First-principles data

crystal	space group	system	experimental value	functional	remark	result
ZnMg2O3	Immm, no. 71	(001) facet, 4.5 Å film	-	HSE06	-	EA 3.1 eV
Ga4CoTh	Cmcm, no. 63	(110) facet, 8.0 Å film	-	r2SCAN	-	E_surf 1.4 J/m²
ordered GaTe0.5Se0.5	R3m, no. 160	2D slab, 2 layers	-	PBE+rVV10L	doubtful	E_vac − E_VBM 4.8 eV
TaAs2	C2/m, no. 12	(100) facet, 12.2 Å film	-	r2SCAN	-	E_surf 1.6 J/m²
rutile SnO2	-	(100) facet, 14.5 Å film	-	CHGNet 0.3.0 (machine-learned potential)	-	E_surf 0.9 J/m²
TaMoSe4	Cm	-	-	r²SCAN+rVV10	-	ΔEf -0.8 eV per atom
BiSnSbTe4	R3m, no. 160	2D slab, 2 layers	-	rev-vdW-DF2	doubtful	E_vac − E_VBM 5.0 eV
Al4GaInN6	R3, no. 146	-	-	LDA	doubtful: it includes the strain energy of another functional's geometry	energy of mixing ΔE_mix (reference states: GaAl2N3 and InAl2N3, both in space group R3) -1.215 meV atom⁻¹
ordered Cd0.5Hg0.5Te	Pmn21, no. 31	(100) facet, 6.9 Å film	-	PBEsol	-	mean nearest-neighbour (NN) spacing 2.770 Å; geometric slab thickness excluding atomic radii 4.971 Å; minimum atomic pair distance r_min 2.748 Å
trirutile Ta2MgO6	-	(001) facet, 13.8 Å film	-	PBE	doubtful: it includes the strain energy of another functional's geometry	E_surf 2.0 J/m²
ZnSr2TeO6	Fm-3m, no. 225	-	-	MACE-MPA-0 (machine-learned potential)	-	Poisson's ratio (Voigt–Reuss–Hill average) 0.283; aggregate compressional wave velocity VP 5.863 km/s; polycrystalline transverse sound velocity 3.227 km/s; ΘD (elastic) 453.6 K
TiNbSi2	Immm	Zr substituting for Nb, 1 in 8	-	PET-OMat-S (machine-learned potential)	-	ΔE_sub -0.2 eV
Pb10S8TeSe	P-1, no. 2	-	-	PET-OMat-S (machine-learned potential)	-	ΔEf -0.5 eV per atom
Sb2STe2	R3m, no. 160	neutral Vac_Sb (3-fold site), 35-atom cell, from the pure elements	-	r²SCAN+D3(BJ)	doubtful: it includes the strain energy of another functional's geometry	formation energy 1.3 eV
SnMg2SiN4	I-4, no. 82	(100) facet, 11.8 Å film	-	HSE06	-	E_vac − E_VBM 5.7 eV
NiPdRuSi6	I4mm, no. 107	(100) facet, 3.9 Å film	-	PET-OMat-S (machine-learned potential)	-	E_surf 1.1 J/m²
CaBrCl	P2/m	(110) surface, 7.1 Å film	-	PBEsol	-	E_surf 0.3 J/m²
zinc-blende AlAs	-	(110) facet, 12.2 Å film	-	PBE+D4	doubtful: it includes the strain energy of another functional's geometry	E_surf 0.9 J/m²
Al2In3P3As2	R3m, no. 160	-	-	MACE-MPA-0 (machine-learned potential)	-	VRH shear modulus G 28.33 GPa; Young's modulus (Voigt–Reuss–Hill average) 74.84 GPa; elastic tensor component C11 118.2 GPa; elastic tensor component C12 51.64 GPa; elastic tensor component C13 40.53 GPa; elastic tensor component C33 125.1 GPa
TiV3O8	Immm	(010) surface, 9.7 Å film	-	PBE	-	mean nearest-neighbour (NN) spacing 1.847 Å; geometric slab thickness excluding atomic radii 9.094 Å; minimum atomic pair distance r_min 1.685 Å
CdTeMoO6	P-421m	-	volume 14.05 Å³/atom (diffraction)	PBE+D3(BJ)	-	atomic volume 14 Å³ per atom
InAlYN3	P3m1, no. 156	(11-20) facet, 9.7 Å film	-	PBEsol	-	computed Eg (direct) 0.520 eV
Al3B2P2As3	R3m, no. 160	(11-20) facet, 3.7 Å film	-	PBE	-	E_surf 0.5 J/m²
In2AlP2As	P3m1	-	-	PBEsol	-	computed Eg (direct) 0.732 eV